Calculated properties

[PET-MAD-S 1.6 (machine-learned potential)] orthorhombic Ge2N2O in Imm2, no. 44, uniaxial strain ε = +3% along [010]: E_strain = 6.254 meV per atom, uniaxial stress σ (positive in tension) = 4.848 GPa
[LAK] trigonal Ti2AlN3 in P-3m1, no. 164: electronic DOS in a window of about ±0.2 eV centered on the Fermi energy = 0.265 states/eV per atom
[LDA] monoclinic MgCd2Zn3O6 in Cm, no. 8, uniaxial strain ε = -1.5% along [001]: calculated minimum direct energy gap = 0.385 eV
[LDA] orthorhombic Ag3In3Sn2 in Pmm2, no. 25, under an applied pressure of 4 GPa: electronic DOS in a window of about ±0.2 eV centered on the Fermi energy = 0.342 states/eV per atom
[r²SCAN+SOC] orthorhombic Ba4Bi2PN in Amm2, no. 38 (remark: doubtful: it includes the strain energy of another functional's geometry): formation enthalpy = -0.8 eV atom⁻¹
[PBEsol+SOC] cubic TaGe in F-43m, no. 216: formation enthalpy = 1.1 eV atom⁻¹
[GGA-PBEsol] alpha-silicon nitride in P31c, no. 159, -1% biaxial strain parallel to (0001): directionally averaged hole effective mass (harmonic mean) = 1.442 m_e, E_strain = 3.496 meV per atom, half-trace of the in-plane stress tensor (compression negative) = -4.753 GPa
[r²SCAN] hexagonal zirconium nitride in P6_3/mmc, no. 194, -1.6% biaxial strain parallel to (0001): electronic DOS in a window of about ±0.2 eV centered on the Fermi energy = 0.277 states/eV per atom, E_strain = 12.35 meV per atom, half-trace of the in-plane stress tensor (compression negative) = -9.970 GPa
[GGA-PBE] KNaGeAs2 in Ima2: lattice parameter a = 6.650 Å, b lattice parameter = 6.800 Å, c-axis lattice parameter = 12.94 Å, density = 3.230 g/cc, average nearest-neighbor distance = 2.795 Å, minimum first-shell distance around As = 2.484 Å
[vdW-DF-cx] monoclinic WMoS2Se2 in Pm, no. 6, -1.5% biaxial strain parallel to (001) (remark: doubtful): effective mass of electrons = 0.50 m_e
[LAK] orthorhombic TaNbN2 in Imm2, no. 44, Imm2 atomic arrangement with 75% mixed pairs: electronic DOS in a window of about ±0.4 eV centered on the Fermi energy = 0.049 states/eV per atom
[r²SCAN] NiAs-type CuSn in P6_3/mmc, no. 194: volume per atom = 19 Å³ per atom [expt.: volume 19.33 Å³/atom (diffraction)]
[GGA-PBE] monoclinic In5Ga3 in C2/m, no. 12: N(EF) = 0.417 states/eV per atom
[GGA-PBEsol] δ-dinickel silicide: lattice parameter a = 4.915 Å, b lattice parameter = 3.700 Å, c-axis lattice parameter = 7.008 Å, density = 7.582 g/cc, average nearest-neighbor distance = 2.301 Å, minimum first-shell distance around Si = 2.291 Å [expt.: a = 4.992 Å (orthorhombic Pnma, Pnma setting, diffraction, on the paper's own axes), density 7.4 g/cm³ (300 K)]
[PET-OMat-S (machine-learned potential)] orthorhombic Pt4Ga7Al in Amm2, no. 38: formation enthalpy = -0.6 eV atom⁻¹
[HSE06@PBE] monoclinic InGa2AlO6 in Cm, no. 8, -1.5% biaxial strain parallel to (010): calculated electronic band gap = 3.8 eV
[GGA-PBE] Hg6Si2O7, sheet, ε = +2.4% along the shortest lattice translation, zero transverse strain: ionization potential = 5.6 eV
[GFN1-xTB (tight binding)] cubic SnSi7 in P-43m, no. 215, -0.5% biaxial strain parallel to (001) (remark: without LO-TO splitting): highest optical phonon frequency at Γ = 448 1/cm
[GGA-PBE] monoclinic zinc metastannate in C2/m, no. 12: formation enthalpy = -1.5 eV atom⁻¹
[WC] orthorhombic Fe2GaO4 in Imma, no. 74, -0.5% biaxial strain parallel to (100): calculated electronic band gap = 0.0 eV
[PBE+D3(BJ)] trigonal Sn2S2SeTe in P3m1, no. 156: volume per atom = 25 Å³ per atom
[MACE-MPA-0 (machine-learned potential)] cubic Sc3LaC in Pm-3m, no. 221: volume per atom = 22 Å³ per atom
[LDA] cubic BaSrFeH6 in F-43m, no. 216: volume per atom = 12 Å³ per atom
[PET-MAD-S 1.6 (machine-learned potential)] Li3Sb in P4/mmm: lowest q = 0 optical phonon frequency ν_opt (minus sign if imaginary) = 204.8 1/cm
[GGA-PBE] hexagonal La2PtAgGe2 in P-6m2, no. 187: formation enthalpy = -0.8 eV atom⁻¹
[EAM (force field)] fcc silver, uniaxial strain ε = +2.4% along [110]: E_strain = 2.283 meV per atom, uniaxial stress σ (positive in tension) = 1.700 GPa
[GGA-PBE] tetragonal titanium in I4/mmm, no. 139: density = 4.635 g/cc, average nearest-neighbor distance = 2.827 Å, lattice parameter a = 3.411 Å, c-axis lattice parameter = 2.948 Å, average nearest-neighbor distance at the 14-coordinate Ti site = 3.011 Å [expt.: Ti (α, hcp, P63/mmc): density 4.51 g/cm³ (293 K)]
[GGA-PBEsol] cubic perovskite BiAlO3 in Pm-3m, at 8 GPa: lowest q = 0 optical phonon frequency ν_opt (minus sign if imaginary) = -148.3 1/cm, mean electronic dielectric constant ε∞ = 8.013, n_avg (long-wavelength limit, mean over directions) = 2.831, optical birefringence (extraordinary minus ordinary) = 0.000
[HSE] orthorhombic SnSiO4 in Cmmm, no. 65, Pm atomic arrangement with 67% mixed pairs (remark: doubtful: it includes the strain energy of another functional's geometry): relative energy vs. Pmn21 ordering = -10.57 meV per atom
[SCAN] AuAlO3 in C2/c (remark: doubtful: it includes the strain energy of another functional's geometry): formation enthalpy = -1.6 eV atom⁻¹
[PET-OMAD-S (machine-learned potential)] Co3ZnSi5 in P3m1, +3.6% biaxial strain in the (0001) plane, other dimensions held: E_strain = 35.78 meV per atom, half-trace of the in-plane stress tensor (compression negative) = 11.53 GPa
[PET-MAD-S 1.6 (machine-learned potential)] wurtzite zinc sulfide in P6_3mc, no. 186: lowest q = 0 optical phonon frequency ν_opt (minus sign if imaginary) = 69.06 1/cm